With DFT-r2SCAN, we obtain for the (150) surface of Ti3GeN [Cmcm] a γ_surf of 2.10 J m⁻².
Calculations on orthorhombic Th₃OsPt₂(010) [No. 62] with DFT-r2SCAN yield a γ_surf of 0.97 J m⁻².
With DFT-r2SCAN, we obtain for Mn₃SnN antiperovskite a shear modulus μ of 59 GPa and a Young modulus of 145 GPa.
With DFT-PBEsol, we obtain for tetragonal TiSn₄O₁₀ [No. 136] (temperature: 300) a lattice thermal conductivity along the most conductive direction at 300 K from the Boltzmann transport equation with PBEsol of 18.47 W/(m·K), a κl,avg (300 K, isotopically pure, BTE, PBEsol) of 17.33 W/(m·K), a τ_4ph⁻¹/τ_tot⁻¹ of heat-carrying modes (300 K, BTE, PBEsol) of 4.3 %, a thermal-conductivity-weighted median phonon mean free path Λ50 at 300 K (Boltzmann transport, PBEsol) of 66.7 nm, a phonon thermal conductivity in the a direction at 300 K from the BTE with PBEsol force constants of 15.85 W/(m·K) and a b-axis lattice thermal conductivity κ_lat at 300 K (PBEsol, phonon BTE) of 15.85 W/(m·K).
Calculations on hexagonal YPd₂In(112̄1) [No. 194] with DFT-r2SCAN yield a γ_surf of 1.34 J m⁻².
Calculations on the (110) surface of In3Se4 [I-42m] with r2SCAN+rVV10 yield a workfunction of 4.86 eV.
Calculations on the (101̄2) facet of trigonal potassium aluminium molybdate (KAlMo₂O₈) [No. 164] with DFT-r2SCAN yield a γ_surf of 0.33 J m⁻².
Calculations on orthorhombic Mn₅Co₃ [No. 65] with r2SCAN+rVV10 yield a maximum on-site magnetic moment of 3.33 μ_B, a μ_0M_s of 1.69 T and an abs(P(EF)) of 87 %.
With DFT-r2SCAN, we obtain for tetragonal TbPd₂Si₂ [No. 139] (remark: 4f levels left out) a calculated VBM–CBM gap of 0.00 eV.
With DFT-r2SCAN, we obtain for orthorhombic Y₃GaS₆ [No. 36] an ion-clamped dielectric constant (r²SCAN) of 5.98.
Calculations on monoclinic BiSc₃Te₃ [No. 11] with r2SCAN, intrinsic part, bands filled at 300 K yield a spin-Hall conductivity (SHC) at the r²SCAN level of -53 ħ/e S/cm and a r²SCAN intrinsic SHC for a spin current polarized along its flow direction of 170 ħ/e S/cm.
With phonons at Γ and the response to a field (r2SCAN+rVV10), we obtain for wurtzite magnesium selenide a relative permittivity εr (static, AMSET input) of 6.7 and an effective polar optical phonon energy of 43 meV.
With DFT-r2SCAN, we obtain for tetragonal Nb₂CuSi₂(201) [No. 127] a workfunction of 4.61 eV.
Calculations on monoclinic scandium dioxide (ScO₂) [No. 12] with r2SCAN with independent particles and HSE06's gap, at 589 nm yield a birefringence at 589 nm (if below the direct band gap) of 0.183 and a refractive index n at 589 nm (below the direct band gap) of 2.05.
With DFT-r2SCAN, we obtain for monoclinic Sc₆Ir₂O(110) [No. 14] a γ_surf of 1.48 J m⁻².
With r2SCAN+rVV10, we obtain for trigonal In₂Te [No. 164] a shear modulus μ of 18 GPa and a Young modulus of 44 GPa.
With DFT-r2SCAN, we obtain for the (210) surface of A15 Nb3Si [Pm-3n] a γ_surf of 2.23 J m⁻².
With isotropic Eliashberg theory in r2SCAN, we obtain for YPt8P2 [C2/m] a superconducting critical temperature Tc (isotropic Migdal–Eliashberg, r2SCAN) of 0.4 K.
Calculations on hexagonal TiPo [No. 194] with DFT-r2SCAN yield a maximum on-site magnetic moment of 1.55 μ_B, a μ_0M_s of 0.00 T and an abs(P(EF)) of 0.00 %.
With HSE06+D3, we obtain for tetragonal BaAgSeF [No. 129] a magnetic moment of 0.00 μB per atom.
Calculations on double perovskite Sr₂HoSbO₆ with DFT-r2SCAN yield a r2SCAN phonon thermal conductivity in the a direction at 300 K from Boltzmann transport theory of 3.42 W/(m·K), a lattice thermal conductivity along the b axis at 300 K (BTE, r2SCAN) of 3.45 W/(m·K), a κL along c at 300 K (r2SCAN-BTE) of 3.49 W/(m·K), a κ-weighted median phonon MFP (r2SCAN, BTE, 300 K) of 30.7 nm, a lattice contribution to the thermal conductivity at 300 K (directional average, single isotope per element, r2SCAN + BTE) of 3.52 W/(m·K) and a Γ_4ph/Γ_total of heat-carrying phonons at 300 K (r2SCAN, BTE) of 10.0 %.
Calculations on K4ZnBi2 [R-3m] with Meep, on r2SCAN+rVV10 with the gap of HSE06 yield an extinction ratio of the wire-grid polariser at a wavelength of 193 nm of 2.5 dB and a transmission of the wire grid at 193 nm of 16 %.
Calculations on tetragonal KAg₂SbS₄ [No. 121] with r2SCAN+rVV10 yield an average volume per atom of 24.6 Å³ per atom. In experiments on it, the volume is 25.01 Å³/atom (diffraction).
With DFT-r2SCAN, we obtain for B33 ZrPt an RMS Fermi velocity vF,rms of 5.38 10⁵ m/s, a ħω_p,a of 4.66 eV, a Drude plasma frequency for E ∥ b of 3.35 eV and a c-axis plasma frequency of 3.54 eV.
With DFT-r2SCAN, we obtain for the (10-11) surface of LaGdO2 [R-3m] a workfunction of 2.58 eV.
With r2SCAN+rVV10, for the best-conducting or the mean polarisation, we obtain for rhombohedral Sc₂BiAs [No. 166] (remark: above a zero of ε1 at 0.53 eV that is too damped to count) a lowest plasmon excitation energy (polarization-averaged or polarized along the best-conducting direction) of 16.22 eV.
Calculations on MgVO3 [Cmcm] with HSE06, on the structure from r2SCAN+U, of the electrons alone, at long wavelengths yield an optical birefringence of 0.147 and a refr. index of 1.729.
Calculations on cubic W₃Fe₃C [No. 227] with DFT-r2SCAN yield a maximum on-site magnetic moment of 2.70 μ_B, a μ_0M_s of 1.02 T, an abs(P(EF)) of 3 % and a lowest energy among non-FM spin configurations, referenced to FM of 115 meV per magnetic atom.
Calculations on elpasolite Rb₂NaCrF₆ with r2SCAN+U yield a bulk modulus B of 49 GPa.
Calculations on In5Bi3 [I4/mcm] with r2SCAN+rVV10 yield a magnetic moment of 0.00 μB per atom.
Calculations on Ba5Sb2O2 [P4/mmm] with DFT-r2SCAN yield a density ρ of 5.26 g/cm^3, an energy above the convex hull of competing phases of 34 meV per atom and an E_coh per atom of 4.29 eV atom⁻¹.
Calculations on orthorhombic Sc₃As₂S [No. 71] with linear response in r2SCAN yield an electron-phonon coupling constant λ of 0.22.